Calculations on Rb2SnF6 in No. 147 (+1.8% shear strain between [0001] and [1-100]) with HSE06@PBE yield a computed Eg of 7.5 eV. With DFT (PBEsol), we obtain for Zr2Sb2TeSe in No. 11 (at 3 GPa) a computed Eg of 0.0 eV. With HSE06@PBE, we obtain for RbNbO3 in No. 38 (on the lattice of KNbO3) a computed Eg of 3.8 eV. Calculations on orthorhombic RuB2 (+1.6% biaxial strain in the (001) plane) with r2SCAN meta-GGA yield a computed Eg of 0.0 eV. When unstrained RuB2 (orthorhombic layered, puckered boron honeycomb, Pmmn) is measured, the band gap is 0 eV (metallic, no gap). Calculations on Mg3SeTe2 in No. 119 with B3LYP yield a computed Eg of 3.5 eV. Calculations on Mn3InC in No. 221 with r2SCAN meta-GGA yield a computed Eg of 0.0 eV. With r2SCAN meta-GGA, we obtain for Ge5Si3 in No. 8 (+1% biaxial strain in the (001) plane) a computed Eg of 0.4 eV. With HSE06@PBE, we obtain for a two-dimensional crystal of SnS (on the lattice of SnSe) a computed Eg of 2.1 eV. With AM05, we obtain for Lu2Si2O7 in No. 12 a computed Eg of 4.9 eV. Measurements on it find an optical gap of 7.15 eV (10 K, exciton peak in synchrotron VUV luminescence excitation). With GW (G₀W₀@PBE), we obtain for Bi2O2Se in No. 139 a computed Eg of 1.1 eV. With r2SCAN meta-GGA, we obtain for Cu7Zn in P2/m (-3% uniaxial strain along [100]) a computed Eg of 0.0 eV. Calculations on Zn6S3Se2Te in No. 156 with HSE03 yield a computed Eg of 0.9 eV. Calculations on Ti4S5TeSe2 in No. 8 with DFT-LDA yield a computed Eg of 0.0 eV. Calculations on SnZnO2 in No. 99 (at 1 GPa) with PBE+D3(BJ) yield a computed Eg of 0.8 eV. Calculations on vacancy-ordered double perovskite K2TiCl6 with GW (G₀W₀@PBE) yield a computed Eg of 4.6 eV. Calculations on Ta2O5 in Pmm2 (+1.5% shear strain between [001] and [100]) with SCAN yield a computed Eg of 2.5 eV. Experimentally, unstrained Ta2O5 (phase not stated) has a band gap of 3.85 eV (crystalline). With DFT (PBE), we obtain for SnPbGe2Si16 in No. 6 a computed Eg of 0.0 eV. With r2SCAN+D3(BJ), we obtain for 1T''-NbTe2 (-0.8% biaxial strain in the (001) plane) a computed Eg of 0.0 eV. In the lab, unstrained NbTe2 (C2/m) shows a band gap of 0 eV (a metal, no gap). Calculations on SrSnBi2 in I4/mmm with DFT (PBE) yield a computed Eg of 0.0 eV. With PW91, we obtain for SnGe7 in No. 156 (+3% biaxial strain in the (0001) plane, other dimensions held) a computed Eg of 0.0 eV. As measured, SnGe7 (alloy, Fd-3m) has a band gap of 0.46 eV (film, 295 K, photoluminescence peak). Calculations on C15 ZrW2 (+2.25% biaxial strain in the (001) plane) with r2SCAN meta-GGA yield a computed Eg of 0.0 eV. Experimentally, unstrained ZrW2 (Fd-3m) has a band gap of 0 eV (a metal, no gap). Calculations on MgCdSe2 in No. 160 (on the lattice of MgZnSe2) with DFT-LDA yield a computed Eg of 1.7 eV. With vdW-DF, we obtain for Sc4In3N7 in R-3m (R-3m order with 43% unlike pairs) a computed Eg of 1.4 eV. Calculations on Ga2CO in No. 156 (-1.5% uniaxial strain along [11-20]) with DFT (PBEsol) yield a computed Eg of 0.0 eV. With DFT (PBEsol), we obtain for GeSi4 in No. 160 a computed Eg of 0.4 eV. As measured, Si0.8Ge0.2 (alloy, amorphous) has an optical gap of 1.62 eV (film, hydrogenated (a-Si1-xGex:H), glow discharge). Calculations on Ti3Nb3C4 in P-3m1 (at 10 GPa) with r2SCAN meta-GGA yield a computed Eg of 0.0 eV. Calculations on In3AlN4 in No. 6 with GW (G₀W₀@PBE) yield a computed Eg of 0.9 eV. With HSE06 hybrid DFT, we obtain for Cd2SeTe in No. 115 a computed Eg of 1.2 eV. With PBE0, we obtain for h-BN in No. 194 (at 3 GPa) a computed Eg of 5.2 eV. Experiment gives BN (hexagonal, P63/mmc) at ambient pressure a band gap of 6.4 eV (approximate). Calculations on Sn3SiO8 in No. 71 (+2.25% biaxial strain in the (001) plane) with HSE06@PBE yield a computed Eg of 2.8 eV. Calculations on TaBiV2O10 in No. 6 (at 6 GPa) with PBE0 yield a computed Eg of 1.9 eV. Calculations on cubic Rb2TeI6 (on the lattice of Cs2TeI6) with HSE06@PBE yield a computed Eg of 2.0 eV. Experiment gives unstrained Rb2TeI6 (P4/mnc) an optical gap of 1.46 eV (300 K, diffuse reflectance).